Computed values

At the mBEEF level, Rh2CdIn3 (space group Fmmm) shows a volume of 20.9 Å³/atom.
At the SCAN+rVV10 level, Pt6AuAs (space group Fm-3m) shows a volume of 15.2 Å³/atom.
According to GFN1-xTB (tight binding), Pb6HgSTe6 (space group R3m) has a volume of 28.5 Å³/atom.
At the optPBE-vdW level, Li2CdGeS3Se (space group Cm) shows a volume of 22.5 Å³/atom.
According to r2SCAN meta-GGA, RuSi (space group C2/m) has a volume of 14.6 Å³/atom.
According to WC, AuAgCuZn (space group F-43m) has a volume of 14.6 Å³/atom.
According to vdW-DF3-opt1, Na2CdGeSe4 (space group I-4) has a volume of 27.7 Å³/atom.
According to LAK, AuCuAl2O4 (space group P-6m2) has a volume of 10.9 Å³/atom.
According to DFT (PBEsol), NbCu2 (space group Immm) has a volume of 13.5 Å³/atom.
At the PET-OMAD-S (machine-learned potential) level, MgCd2PbSSe3 (space group Pm) shows a volume of 28.0 Å³/atom.
According to BLYP, Nb2Mo3 (space group C2/m) has a volume of 17.3 Å³/atom.
At the MS-PBEl level, YScIn2N4 (space group P4/mmm) shows a volume of 13.2 Å³/atom.
According to vdW-DF2, ordered Mg0.5Zn0.5Hf (space group P4mm) has a volume of 21.1 Å³/atom.
According to HISS, MgTi2Mo (space group P4/mmm) has a volume of 17.7 Å³/atom.
According to DFT-LDA, rutile SnO2 (space group P4_2/mnm) has a volume of 11.7 Å³/atom. As measured, it has a volume of 11.92 Å³/atom (diffraction).
According to OFR2, SrPb2Bi (space group P4/mmm) (-0.8% (110) biaxial strain) has a volume of 30.5 Å³/atom.